Calculated properties

## Pt5PdGeSi5 (P4mm, tetragonal)
DFT-PBE results
density of states within about 0.4 eV of the Fermi level: 0.173 states/eV per atom

## Cd5SSe4 (Imm2), neutral S-on-Se antisite (site 2 of 2), 30-atom cell, from the pure elements
r2SCAN+D3(BJ)-ATM results
remark: doubtful: it includes the strain energy of another functional's geometry
formation energy: -0.16 eV

## SnMgNa2 (P63/mmc, hexagonal)
DFT-PBEsol results
lattice constant a: 5.020 Å
lattice constant c: 9.959 Å
density: 2.888 g/cm³
mean distance to the nearest neighbour: 3.090 Å
shortest distance between two atoms: 2.898 Å
measured: a = 5.049, c = 10.095 Å (293 K, diffraction)

## Li4Mg2SiSn (Cmm2, orthorhombic), neutral silicon-site vacancy (V_Si), 32-site supercell
LAK results
remark: doubtful: the moment doesn't fit the electron count, so bands are partly filled on this k-mesh
theoretical gap between filled and empty levels: 0.000 eV

## AlGa2NP2 (Cm, monoclinic)
DFT-PBE results
electron effective mass: 0.12 m_e

## (111)-oriented cuprite cuprous oxide surface, 4.8 Å slab
DFT-PBEsol results
electron affinity: 4.41 eV
measured: Cu2O (cuprite, Pn-3m): electron affinity 3.3 eV (approximate)

## LiIO3 (lithium iodate) (P63, hexagonal), nitrogen substituting for oxygen (N_O), doped with 16.7% nitrogen
DFT-PBE results
net spin moment of the cell: 1 μB
largest spin moment on one atom: 0.583 μB

## Ge6S3Se2Te (P3m1, trigonal), neutral oxygen interstitial (O_i), 36-atom simulation cell, with respect to the elemental phases
DFT-PBE results
remark: doubtful: it includes the strain energy of another functional's geometry
formation energy: -0.17 eV

## (10-10)-oriented 2H-gallium antimonide surface, 3.7 Å slab
DFT-PBEsol results
ionization potential: 4.98 eV
measured: GaSb (F-43m): ionisation energy 4.91 eV

## TiZrPTe2 (R3m), sheet, 1 layer
PBE+D3(BJ) results
formation energy: -0.96 eV/atom

## TiGeSi (Fdd2, orthorhombic)
DFT-PBEsol results
density of states within about 0.2 eV of the Fermi level: 0.364 states/eV per atom

## InGaAlP3 (Cm), (010) surface, 3.9 Å film
DFT (r2SCAN) results
mean distance to the nearest neighbour: 2.321 Å
distance between the film's outermost nuclei: 2.392 Å
shortest distance between two atoms: 2.278 Å

## SnTiNiCoO6 (R3, rhombohedral)
rigid-ion Morse (force field) results
shear modulus (Hill average): 71.59 GPa
Young's modulus (Hill average): 186.3 GPa
elastic constant C11: 306.8 GPa
elastic constant C12: 122.1 GPa
elastic constant C13: 80.55 GPa
elastic constant C33: 244.1 GPa

## (100)-oriented MgBe2Pb2S5 surface (C2/m, monoclinic), 6.4 Å slab
DFT-PBEsol results
electron affinity: 4.73 eV

## MoN (P63/mmc), (10-10) surface, 9.9 Å film
DFT (r2SCAN) results
density of states within about 0.2 eV of the Fermi level: 0.478 states/eV per atom

## (11-20)-oriented InAlSbBi surface (R3m, rhombohedral), 9.2 Å slab
PBE+D3(BJ) results
theoretical smallest direct gap: 0.868 eV